Calculated properties

GFN1-xTB (tight binding) predicts that Ti2SnPtS8 (P2/m) (remark: doubtful: it relaxed to a cell whose proportions differ from the given one's by over 8%) has an electronic DOS in a window of about ±0.4 eV centered on the Fermi energy of 0.585 states/eV per atom.

DFT-PBEsol predicts that MgRhCo2C (P4/mmm) has a cell length a of 3.749 angstrom, a unit cell dimension c of 4.002 angstrom, a mass per unit volume of 7.588 g cm⁻³ and a mean NN distance of 2.055 angstrom.

SevenNet-l3i5 (machine-learned potential) gives SrLaCd2Si2 (Pmma) a Hill-averaged shear modulus GH of 20.72 GPa, an isotropic Young's modulus in the Voigt–Reuss–Hill (VRH) scheme of 53.93 GPa, a Poisson's ratio (Voigt–Reuss–Hill average) of 0.301, a polycrystalline longitudinal sound velocity of 3.652 km s⁻¹, a transverse wave speed cT in a polycrystalline solid of 1.949 km s⁻¹ and a Debye temperature (elastic) of 219.5 K.

OFR2 predicts that HfTi5C4 (P3m1) has an enthalpy of formation of -0.83 eV per atom.

DFT (r2SCAN) gives barium indium oxide (P2_1/c) a calculated Eg^dir of 2.506 eV. When Ba2In2O5 (Ima2) is measured, the optical gap is 2.94 eV (at an unstated temperature, by diffuse reflectance spectroscopy, on a polycrystal).

HSE12s gives L10 TiRh (-3% [001] uniaxial strain) (remark: doubtful: the average over energy may be far from the value at the Fermi level itself, and can even change the other way) an electronic DOS in a window of about ±0.2 eV centered on the Fermi energy of 0.802 states/eV per atom.

rMS-RPBEl gives MgMnIrPt (F-43m) (remark: not the ground state) an electronic DOS in a window of about ±0.2 eV centered on the Fermi energy of 0.657 states/eV per atom, a mean Fermi velocity ⟨vF⟩ of 3.213 10⁵ m/s, a spin polarization P close to the Fermi level of 61.56 % and a maximum local spin moment of 3.779 μB.

r²SCAN+rVV10 predicts that C4H12F4O2S2Ge2 (P-1) (under 4.5 GPa) has a calculated Eg^dir of 4.367 eV.

hybrid DFT (HSE06) predicts that CuAl3P2S2 (P-4m2) (using the CuAl3P2Se2 cell parameters) has a mean NN distance of 2.380 angstrom and a S-site bond length averaged over the 4 nearest neighbours of 2.388 angstrom.

DFT (r2SCAN) gives TiReAs2 (Pmc21) an enthalpy of formation of -0.50 eV per atom.

PET-OMat-S (machine-learned potential) predicts that FePt2Ga (I4/mmm) has a lowest zone-center optical phonon frequency (negative if imaginary) of 63.30 cm^-1.

MACE-MPA-0 (machine-learned potential) gives NiAu2 (C2/m) (under 16 GPa) an atomic volume of 14.4 Å3/atom.